Within r2SCAN+rVV10, wurtzite mercury selenide (P6₃mc) is found to have a formation energy of -0.23 eV per atom. In the lab, HgSe (F-43m) shows a formation enthalpy of -10.4 kcal/mol (298 K).
Within r2SCAN+rVV10, In₈SbAs₇ (F4̄3m) is found to have a shear modulus of 27 GPa and a Young's modulus of 71 GPa.
GaZnPO (P3) was studied in r2SCAN+rVV10, where its density equals 4.76 g/cm³, its energy above competing phases equals 137 meV/atom, its cohesive energy equals 3.75 eV/atom and its states at Fermi level equals 0.02 per eV per atom.
CaNb4Pd2 (P1) was studied in r²SCAN, where its volume equals 18.4 Å³ per atom.
VNiO₂ (R3̄m) was studied in HSE06, where its formation energy equals -1.95 eV per atom.
Within r²SCAN, Nb₅N₂ (P312) is found to have a net magnetic moment of 0.00 μB per atom.
Within r²SCAN, GaPt (P6₃/mmc) is found to have a bulk modulus of 151 GPa.
HfAg₂O₃ (R3) was studied in r²SCAN, where its density equals 8.42 g/cm³, its energy above competing phases equals 41 meV/atom and its cohesive energy equals 5.37 eV/atom.
Within r²SCAN, Tc₂Y₂O₇ (Fd3̄m) is found to have a formation energy of -2.75 eV per atom.
Within r²SCAN, RuCa₂O₅ (P1̄) (remark: the magnetic order is undecided) is found to have a largest atomic moment of 1.15 μB, a magnetisation of 0.22 T, a size of the spin polarisation at Fermi level of 100 % and a lead of parallel spins over the best other order of 4 meV per magnetic atom.
Within r²SCAN, the (10-11) surface of Lu2Co3Ru (P63/mmc) is found to have a surface energy of 1.94 J/m².
Within DD-RSH-CAM with spin-orbit coupling, chalcopyrite lithium gallium telluride is found to have a computed excess of the least direct gap over the band gap by DD-RSH-CAM of 0.12 eV.
Within r2SCAN+U, VFeO₃ (R32) is found to have a formation energy of -2.09 eV per atom.
Within r²SCAN, Mn3Pd4Te4 (P-43m) is found to have a density of 7.54 g/cm³, an energy above competing phases of 49 meV/atom, a cohesive energy of 3.65 eV/atom and a states at Fermi level of 0.34 per eV per atom.
Within r²SCAN, Mn₄W₂TiB₄ (I4/mmm) is found to have a formation energy of -0.32 eV per atom.
Sc₇N (P6₃/mmc) was studied in r²SCAN, where its formation energy equals -0.54 eV per atom.
Rh₅V₃Ba (C2/m) was studied in r²SCAN, where its volume equals 18.6 Å³ per atom.
NiPdO3 (R-3) was studied in r2SCAN+U, where its computed least direct gap equals 1.84 eV.
Within HSE06, HgCs₂S₂ (I4/mmm) is found to have a computed least direct gap of 3.11 eV and a computed band gap with spin-orbit coupling of 3.05 eV.
RuTiTeO₇ (P2₁/c) was studied in r2SCAN+rVV10, where its density equals 6.00 g/cm³, its energy above competing phases equals 76 meV/atom and its cohesive energy equals 5.12 eV/atom.
Within r²SCAN, AlRu₂Mn₂Zr₇O₂ (Imm2) is found to have a formation energy of -1.13 eV per atom.
Within r²SCAN, SrWBS5 (Cmme) is found to have a formation energy of -0.82 eV per atom.
Within PBEsol+DMFT at 600 K with U = 7 eV, paramagnetic, orthorhombic LaTiO3 (Pnma) (u: 7.0, double counting: following, bands: pbesol, kelvin: 600) is found to have a paramagnet's gap by DMFT of 0.4 eV, a paramagnet's largest lasting local moment along one axis by DMFT of 0.91 μB and a largest instantaneous local moment along one axis by DMFT of 1.30 μB. Experiment gives LaTiO3 (Pnma) a band gap of 0.1 eV (300 K, optical conductivity).
A (101̄1)-oriented surface of RuFe₃Y₂ (R3̄m) was studied in r²SCAN, where its surface energy equals 1.69 J/m².
BiSb₂Se₅ (C2/m) was studied in r2SCAN+rVV10, where its formation energy equals -0.27 eV per atom.
Within HSE06 with spin-orbit coupling, thorium ditelluride (P6̄2m) is found to have a computed band gap of 0.00 eV.
Fe₃Nb₄Ge (Im3̄m) was studied in r²SCAN (remark: the magnetic order is undecided), where its largest atomic moment equals 2.40 μB, its magnetisation equals 0.00 T, its size of the spin polarisation at Fermi level equals 0.00 % and its lead of parallel spins over the best other order equals -2 meV per magnetic atom.
Within r²SCAN, Sc₃Ba₄O₁₀ (I4/mmm) (remark: the magnetic order is undecided) is found to have a largest atomic moment of 0.34 μB, a magnetisation of 0.13 T, a size of the spin polarisation at Fermi level of 100 % and a lead of parallel spins over the best other order of 4 meV per magnetic atom.
Within r2SCAN+U, Co₄B₆O₁₃ (I4̄3m) is found to have a mean voltage with Li down to 1.5 V of 2.33 V, a capacity for Li down to 1.5 V of 422 mAh/g, a change of volume with Li down to 1.5 V of 18 % and a share of the capacity that fully reducing Co could supply of 100 %.
Within r2SCAN+rVV10, As₂TeS₂ (P2₁/c) is found to have a density of 4.35 g/cm³, an energy above competing phases of 13 meV/atom and a cohesive energy of 3.07 eV/atom.
Be₄As₂S (P4₂/nmc) was studied in diffusion Monte Carlo on cohesion (with LDA's fixed nodes), where its cohesive energy by diffusion Monte Carlo equals 3.61 eV per atom.
Within r²SCAN, Ni₃Sc₃Y₂ (C2/m) is found to have a formation energy of -0.27 eV per atom.